DFT results

crystal	space group	case	method	remark	atomic volume [Å^3/atom]	measured
6H-silicon carbide	-	relaxed from P63mc polymorph 2	LDA	-	10.2	volume 10.36 Å³/atom (6-layer polytype, diffraction)
tetragonal Th₂Tl	I4/mcm, no. 140	-	PBEsol	-	29.8	-
alpha-quartz silica	-	-	r2SCAN	-	12.7	volume 12.57 Å³/atom (diffraction)
rhombohedral AlBNAs	R3m, no. 160	biaxial ε_∥ = -0.75%, (0001) plane	PBEsol	-	12.2	-
NaSr2CBr	P4mm	-0.75% uniaxial strain along [100]	PET-MAD-S 1.6 (machine-learned potential)	-	29.4	-
trigonal In₂GaN₃	P3m1, no. 156	biaxial ε_∥ = -1.5%, (0001) plane	PBEsol	-	13.8	-
orthorhombic Hf₂Zr₂TiN₅	Immm, no. 71	-	PET-OMat-S (machine-learned potential)	-	11.5	-
kesterite-type CZTS	-	biaxial ε_∥ = -0.8%, (001) plane	PET-OMat-S (machine-learned potential)	-	20.2	unstrained Cu2ZnSnS4 (I-4): volume 20.02 Å³/atom (293 K, diffraction)
tetragonal W₂NbGeSi₅	I4mm, no. 107	-	PBE	-	14.4	-
La3FeAl2O9	P4/mmm	at 12 GPa	PBEsol	-	10.3	-
monoclinic hafnium silicate	C2, no. 5	-	LDA	-	22.2	HfSiO4 (I41/amd): volume 10.73 Å³/atom (diffraction)
trigonal CaZnO₂	P3m1, no. 156	biaxial ε_∥ = -1%, (0001) plane	PBEsol	-	11.4	-
orthorhombic magnesium metasilicate	Pnma, no. 62	-	PBE	-	8.4	volume 8.14 Å³/atom (298 K, diffraction)
Ti4C3N	R-3m	+0.75% biaxial strain in the (0001) plane	PBEsol	-	9.9	-
hexagonal InGa₂P₃	P6₃mc, no. 186	-	PBE	-	22.7	-
orthorhombic PtPdSi₂	Pmc2₁, no. 26	-	PET-OMat-S (machine-learned potential)	-	15.2	-
CsCl-type IrAl	-	-	optB88-vdW	-	13.9	-
M'-yttrium tantalate	P2/c, no. 13	biaxial ε_∥ = -1.5%, (100) plane	LDA	-	11.5	unstrained YTaO4 (P2/c): volume 12.22 Å³/atom (diffraction)
rock-salt hafnium nitride	Fm3̄m, no. 225	-	MACE-MPA-0 (machine-learned potential)	-	11.6	volume 11.53 Å³/atom (diffraction)
rhombohedral Hg₂Mg₃S₄Se	R3m, no. 160	-	PET-MAD-S 1.6 (machine-learned potential)	-	24.7	-
rhombohedral CuAuZn₂Ge₂	R3m, no. 160	-	PET-OMat-S (machine-learned potential)	-	17.8	-
orthorhombic tantalum pentoxide	Pmmn, no. 59	biaxial ε_∥ = +0.75%, (010) plane	PBE	-	14.3	unstrained Ta2O5 (Pmmm): volume 12.73 Å³/atom (diffraction)
Ag2CoSn	Fm-3m	-	PBE	doubtful: the run may have ended in a false, metastable or unconverged electronic or spin state	17.7	-
monoclinic Li₂Ga₂Se₃S	Cm, no. 8	biaxial ε_∥ = +2%, (001) plane	PBEsol	-	22.4	-
hexagonal WMo₂SnSe₈	P6̄m2, no. 187	-	GFN1-xTB (tight binding)	doubtful: it relaxed to a cell whose proportions differ from the given one's by over 8%	19.5	-
tetragonal WMo₃N₂	P4̄m2, no. 115	P4̄m2 ordered phase, 33% dissimilar pairs	PET-OMAD-S (machine-learned potential)	-	11.8	-
cubic iron platinum	Pm3̄m, no. 221	-	PBEsol	not the ground state	13.7	FePt (P4/mmm): volume 13.70 Å³/atom (diffraction)
merenskyite (palladium ditelluride)	-	-	PBE	-	26.1	volume 23.90 Å³/atom (113 K, diffraction)
tetragonal InScN₂	P4/mmm, no. 123	-	PBE	-	12.4	-
SnSiO4	Cmmm	at 5 GPa	PBEsol	-	9.8	-
monoclinic Al₂B₄N₅P	Cm, no. 8	at p = 1 GPa	r2SCAN+rVV10	-	11.7	-
tetragonal HfZrSe₄	I4̄m2, no. 119	-	PBE	-	27.1	-